First-principles data

With GFN1-xTB (tight binding), we obtain for Ge5C (space group Fmmm) an average volume per atom of 21 Å^3/atom.

With r²SCAN, we obtain for VTa2HfC3 (space group R3m) (under biaxial strain of +2% in the (0001) plane) an average volume per atom of 12 Å^3/atom.

Calculations on In4P2BiSb (space group Pmm2) (-1.5% uniaxial strain along [100]) with SCAN yield an average volume per atom of 30 Å^3/atom.

With r²SCAN+rVV10, we obtain for C10H16N2O3Te4 (space group C2/c) an average volume per atom of 13 Å^3/atom.

Calculations on potassium astatide (KAt) (space group F-43m) with GGA-PBEsol yield an average volume per atom of 66 Å^3/atom.

With HSE06, we obtain for ZnPdLa (space group Pnma) (ε_[001] = -2%, uniaxial) an average volume per atom of 22 Å^3/atom.

Calculations on Ta2Hf3N5 (space group C2/m) (under biaxial strain of +1.2% in the (001) plane) with GGA-PBEsol yield an average volume per atom of 11 Å^3/atom.

Calculations on dicobalt carbide (Co2C) (space group Pnnm) (ε_[001] = -0.8%, uniaxial) with SevenNet-l3i5 (machine-learned potential) yield an average volume per atom of 9 Å^3/atom. Experimentally, unstrained Co2C (Pnnm) has a volume of 9.38 Å³/atom (diffraction).

With LDA, we obtain for NiGe2P3 (space group Cm) an average volume per atom of 18 Å^3/atom.

With PBEsol+D4, we obtain for KRb3Li4Te4 (space group Amm2) an average volume per atom of 30 Å^3/atom.

Calculations on La2GeI2 (space group R-3m) (4 GPa) with LDA yield an average volume per atom of 32 Å^3/atom. As measured, La2GeI2 (R-3m) at ambient pressure has a volume of 37.51 Å³/atom (diffraction).

With MACE-MPA-0 (machine-learned potential), we obtain for NbSnSrNaO6 (space group F-43m) an average volume per atom of 13 Å^3/atom.

Calculations on Be2KBO3F2 (space group R32) (C2 before optimization) with GGA-PBEsol yield an average volume per atom of 12 Å^3/atom. In the lab, it shows a volume of 11.78 Å³/atom (diffraction).

With HSE06+D3, we obtain for C2H6Cl2STe (space group P21) an average volume per atom of 16 Å^3/atom.

With r²SCAN, we obtain for cesium hexaiodotellurate(IV) (Cs2TeI6) (space group Fm-3m) an average volume per atom of 47 Å^3/atom.

Calculations on In2AuIrCd4 (space group P-6m2) with r²SCAN yield an average volume per atom of 21 Å^3/atom.

With HSE06, we obtain for Bi4Hf5 (space group I4/m) (under biaxial strain of +0.8% in the (001) plane) an average volume per atom of 26 Å^3/atom.

Calculations on Ag5PO4Te (space group P4/nmm) with r²SCAN+D4 yield an average volume per atom of 16 Å^3/atom.

Calculations on Co6Nb4Ta3 (space group R-3m) (under biaxial strain of -1.5% in the (0001) plane) with MACE-MPA-0 (machine-learned potential) yield an average volume per atom of 14 Å^3/atom.

Calculations on Zn4Cd2MgTe7 (space group R3m) (under biaxial strain of -0.75% in the (0001) plane) with MACE-MPA-0 (machine-learned potential) yield an average volume per atom of 32 Å^3/atom.

Calculations on Bi2NiRuHf2 (space group I-42d) with r²SCAN yield an average volume per atom of 21 Å^3/atom.

With r²SCAN+rVV10, we obtain for PtV2Ge4 (space group R-3m) an average volume per atom of 17 Å^3/atom.

Calculations on Y3N2 (space group R-3m) with MACE-MPA-0 (machine-learned potential) yield an average volume per atom of 19 Å^3/atom.

With GGA-PBEsol, we obtain for PuRh3 (space group Pm-3m) an average volume per atom of 15 Å^3/atom. As measured, it has a volume of 16.51 Å³/atom (diffraction).

Calculations on YbTlO2 (space group R-3m) with GGA-PBEsol yield an average volume per atom of 16 Å^3/atom.

Calculations on ZnRuBa2O6 (space group Fm-3m) with r²SCAN (remark: not the ground state) yield an average volume per atom of 13 Å^3/atom.

With HSE06, we obtain for TaRb3SeTe3 (space group Cm) (ordering with Cm symmetry, 47% of pairs unlike) an average volume per atom of 43 Å^3/atom.

With r²SCAN, we obtain for hexagonal iron monogermanide (space group P6/mmm) (remark: doubtful) an average volume per atom of 15 Å^3/atom. Experiment gives FeGe (P213) a volume of 12.89 Å³/atom (diffraction).

With vdW-DF-cx, we obtain for Ni2KTe2 (space group I4/mmm) an average volume per atom of 23 Å^3/atom.

Calculations on Ag2HfSO6 (space group Fm-3m) (at 5 GPa) with HSE06 yield an average volume per atom of 10 Å^3/atom.

Calculations on CuIrS4 (space group Cmmm) with r²SCAN yield an average volume per atom of 18 Å^3/atom.

With GGA-PBEsol, we obtain for LaSH (space group P-6m2) an average volume per atom of 18 Å^3/atom.